DFT results

Crystal, Symmetry, Case, observed, Theory, Remark, Formation energy from the elements [eV atom⁻¹]
LaSc2S4I, P4/mmm, -, -, LDA, -, -2.0
SrNi2As2, "P4/nmm, no. 129", -, -, PET-OMat-S (machine-learned potential), -, -0.6
AuIn4, I4/mmm, -, -, PBE, -, -0.1
SnGeP2, "I-42d, no. 122", -, -, PET-MAD-S 1.6 (machine-learned potential), -, 0.2
CrMoN2, "P63/mmc, no. 194", -, -, r²SCAN, doubtful: it includes the strain energy of another functional's geometry, -0.5
GaAlSb2, "P3m1, no. 156", -, -, PBEsol+D3(BJ), -, 0.0
Pb4SnSe5, "I4/mmm, no. 139", -, -, r²SCAN, doubtful: it includes the strain energy of another functional's geometry, -0.6
InAlO3, "R3m, no. 160", -, -, rSCAN, -, -2.3
BaClI, "F-43m, no. 216", -, -, PBEsol, -, -2.2
In4Ga2SbAs5, "C2, no. 5", -, -, PBEsol, -, -0.2
GeMo3C3Sn, "P3m1, no. 156", -, -, PET-OMat-S (machine-learned potential), -, 0.6
GeBi2Te4, R-3m, -, "formation enthalpy -149.8 kJ/mol (powder, 298 K, EMF of concentration cells)", rev-vdW-DF2, -, 0.0
AlB2Sb3, "P3m1, no. 156", -, -, PET-OMAD-S (machine-learned potential), doubtful: it includes the strain energy of another functional's geometry, 0.5
Ga3AlP2N2, "P3m1, no. 156", -, -, PET-MAD-S 1.6 (machine-learned potential), -, -0.4
InY2AlN4, P3m1, -, -, PW91, -, -1.2
Ti2CS MAX phase, -, -, -, optB86b-vdW, doubtful: it includes the strain energy of another functional's geometry, -1.4
Pb2SSe, "R-3m, no. 166", -, -, SevenNet-0 (machine-learned potential), -, -0.6
LiCoMoO4, "P4122, no. 91", -, -, PBE+U, -, -1.9
GaAlN2, P3m1, P3m1 order with 33% unlike pairs, -, PBEsol, -, -1.1
Mg3ZnSe4, "P-43m, no. 215", -, -, AM05, -, -1.1
Hf3PtS8, "P2/m, no. 10", -, -, PBE+D3(BJ), -, -1.3
MoReTe4, -, nanosheet, -, r²SCAN, doubtful: it includes the strain energy of another functional's geometry, -0.1
CuCoS2, "P-6m2, no. 187", -, -, MACE-MPA-0 (machine-learned potential), -, -0.1
Nb3C2, P63/mmc, -, -, MACE-MPA-0 (machine-learned potential), -, -0.4